Simulation summary

We ran revPBE+D3(BJ) on the Ga₂AsCl (100) surface [Pmn2₁] (7.9 Å slab) (remark: doubtful: it includes the strain energy of another functional's geometry) and found that its surface energy is 0.41 J/m2.
We ran WC on AuPt [P-6m2] and found that its mean Fermi velocity is 7.325 10⁵ m/s.
We ran MACE-MPA-0 (machine-learned potential) on a chlorine-for-tellurium substitution (3-fold site) in SnGe₂SeTe₂ [P3m1] (on 1 of 8 sublattice sites) and found that its substitution energy is -0.45 eV.
We ran MACE-MPA-0 (machine-learned potential) on a phosphorus-for-carbon substitution (next to 3 Si and 1 Ta) in TaSiC₂ [P6₃mc] (on 1 of 16 sublattice sites) and found that its substitution energy is -0.23 eV.
We ran PBEsol on the (110) surface of L10 NiFe [P4/mmm] (5.2 Å film) and found that its density of states within about 0.2 eV of the Fermi level is 1.028 states/eV per atom, its spin polarisation near the Fermi level is -57.97 % and its largest spin moment on one atom is 2.923 μB.
We ran HSEsol on a neutral antimony monovacancy (6-fold site) in a sheet of Sb₂STe₂ (35-site supercell) (remark: doubtful: the k-mesh, or the interpolation on it, may be too coarse) and found that its electron affinity is 5.85 eV.
Experimentally, bulk GaAs (F-43m) has a band gap of 1.43 eV (bulk). We ran PBEsol on the cubic gallium arsenide (110) surface (10.2 Å slab) and found that its computed band gap is 0.79 eV.
When PdNiSi [P31m] is calculated with LDA, the lattice constant a is 6.031 Å and the lattice constant c is 3.425 Å.
As measured, HfO2 (phase not stated) has an electron affinity of 2.7 eV. We ran LDA on the polar orthorhombic hafnium oxide (010) surface [Pca2₁] (5.1 Å slab) and found that its electron affinity is 4.20 eV.
When a neutral tantalum antisite on the niobium site (site 2 of 3) in Nb₃Ta₂HfN₆ [Pm] (24-atom simulation cell, with respect to the elemental phases) is calculated with PBEsol, the formation energy is 0.10 eV.
When TiHf₂SiO₈ [I-4m2] is calculated with LDA, the mean electronic relative permittivity is 4.515.
We ran PBE on the (100) surface of In5P4As [Imm2] (6.4 Å film) and found that its electron affinity is 4.45 eV.
When a 2D slab of ordered InTe₀.₅S₀.₅ is calculated with PET-OMAD-S (machine-learned potential) (remark: doubtful: the cell and its end members may not have kept one structure), the energy of mixing from InTe and InS as such sheets is 8.894 meV/atom.
Measurements on CoTi (Pm-3m) find a formation enthalpy of -0.428 eV/atom (298 K, direct synthesis calorimetry). We ran SevenNet-l3i5 (machine-learned potential) on CsCl-type CoTi and found that its formation energy is -0.44 eV/atom.
When the ordered Ge₀.₅Si₀.₅O₂ (010) surface [Cmmm] (9.2 Å slab) is calculated with PBEsol, the surface energy is 1.22 J/m2.
When Cs2Al2SO3 [R-3m] is calculated with PBE, the density is 3.961 g/cm³, the mean distance to the nearest neighbour is 2.256 Å, the lattice constant a is 5.839 Å, the lattice constant c is 17.03 Å, the mean distance from O to its 2 nearest neighbours is 1.750 Å and the mean distance from S to its 2 nearest neighbours is 2.369 Å.
When As substituting for S in orthorhombic SiS2 [Ibam] (1 in 24) is calculated with PBE+D3(BJ), the computed widest gap near the Fermi level is 1.409 eV and the computed gap between filled and empty levels is 0.731 eV.
Measurements on Sn (I41/amd) find a mean surface energy of 0.685 J/m² (solid-vapour, at the melting point). We ran LDA on a (110) slab of white tin (tin) (8.2 Å slab) (remark: doubtful: it includes the strain energy of another functional's geometry) and found that its surface energy is 0.75 J/m2.
Experiment gives NiPS3 (C2/m) an ordered moment of 1.05 μB (monoclinic layered honeycomb, for Ni, quoted from earlier experiment). We ran r2SCAN+rVV10 on nickel phosphorus trisulfide (NiPS₃) [C2/m] and found that its largest spin moment on one atom is 1.411 μB.
When Ba substituting for K in KNbO3 [P4mm] (1 in 8) is calculated with MACE-MPA-0 (machine-learned potential), the substitution energy is -2.53 eV.
We ran r2SCAN on Ga3AsSb2 [Imm2] and found that its computed smallest direct gap is 0.311 eV.
We ran LDA on the β-AgLi (110) surface [Pm-3m] (4.4 Å slab) (remark: doubtful: it includes the strain energy of another functional's geometry) and found that its surface energy is 0.78 J/m2.
When CSi₃ [P-4m2] is calculated with PBE, the density of states within about 0.4 eV of the Fermi level is 0.098 states/eV per atom.
When the ordered Mg₀.₅Zn₀.₅O (110) surface [P4/mmm] (8.5 Å slab) is calculated with HSE06@PBE, the electron affinity is 2.89 eV.
When GeSiCSn [P3m1] is calculated with PBE, the density of states within about 0.2 eV of the Fermi level is 0.068 states/eV per atom.
When HfNbTi2O8 [Cmm2] is calculated with PBEsol, the magnetic moment is 0.07 μB/atom.
We ran SevenNet-l3i5 (machine-learned potential) on Zn substituting for Mg in MgGaAlO4 [Imma] (1 in 4) and found that its substitution energy is 2.43 eV.
We ran HSE06@PBE on the SnSi₂ (010) surface [Imm2] (12.4 Å slab, dangling bonds saturated with H) and found that its ionization potential is 4.76 eV.
When SnSiC2 [P-4m2] is calculated with PBE+rVV10L, the computed band gap is 1.10 eV.
We ran r2SCAN on the ordered In₀.₅Ga₀.₅Sb₀.₅As₀.₅ (11-20) surface [R3m] (10.8 Å slab) and found that its computed band gap is 0.88 eV.
When the (100) surface of ZrVP [Pnma] (13.1 Å film) is calculated with PBEsol, the mean distance to the nearest neighbour is 2.486 Å, the distance between the film's outermost nuclei is 12.80 Å and the shortest distance between two atoms is 2.379 Å.
When Ta₃CN₂ [Amm2] is calculated with MACE-MPA-0 (machine-learned potential), the formation energy is -0.75 eV/atom.